Computed values

We ran PBEsol on As3PSn6 (space group R-3m) (0.5 GPa) and found that its mean atomic volume is 29.1 Å³ per atom.
When AgAlTi2O6 (space group P4/mmm) is calculated with LDA, the mean atomic volume is 10.6 Å³ per atom.
When Cd2SSe (space group Cm) ((100) biaxial strain, ε = -1%) is calculated with Stillinger-Weber (force field), the mean atomic volume is 25.9 Å³ per atom.
We ran PBE on Al2CuNi2Pt (space group P4mm) and found that its mean atomic volume is 12.7 Å³ per atom.
When Na2SrSnO4 (space group P-6m2) (-0.8% uniaxial strain along [0001]) is calculated with PBE, the mean atomic volume is 16.5 Å³ per atom.
We ran PBE on AlB5N6 (space group P31m) and found that its mean atomic volume is 6.6 Å³ per atom.
When GaAlO3 (space group R3) is calculated with PBE, the mean atomic volume is 9.9 Å³ per atom.
We ran PET-OMat-S (machine-learned potential) on N3Nb2Ta4 (space group Cm) ((001) biaxial strain, ε = +2%) and found that its mean atomic volume is 13.8 Å³ per atom.
When GaAlP2 (space group P-4m2) (at 1.5 GPa) is calculated with GFN1-xTB (tight binding), the mean atomic volume is 21.5 Å³ per atom.
When O3SiZn (space group Imm2) ((100) biaxial strain, ε = -1.2%) is calculated with rigid-ion Morse (force field), the mean atomic volume is 9.0 Å³ per atom. Experimentally, unstrained O3SiZn (C2/c) has a volume of 11.05 Å³/atom (diffraction).
When CuS3Ta (space group Pnma) ((001) biaxial strain, ε = +1.2%) is calculated with PBEsol, the mean atomic volume is 19.3 Å³ per atom. Experimentally, unstrained CuS3Ta (Pnma) has a volume of 19.80 Å³/atom (diffraction).
When CuGaO4Si (space group Cc) ((001) biaxial strain, ε = -0.5%) is calculated with r2SCAN, the mean atomic volume is 11.2 Å³ per atom.
We ran PBE+D3(BJ) on 1T-HfSe2 (space group P-3m1) and found that its mean atomic volume is 24.2 Å³ per atom.
When C2Hf4N3Ta (space group R-3m) ((0001) biaxial strain, ε = +2.4%) is calculated with LDA, the mean atomic volume is 11.6 Å³ per atom.
When Se3TaTeW (space group P3m1) is calculated with rev-vdW-DF2, the mean atomic volume is 22.5 Å³ per atom.
When γ-Ge3N4 (space group Fd-3m) is calculated with PET-MAD-S 1.6+D3(BJ) (machine-learned potential), the mean atomic volume is 9.8 Å³ per atom.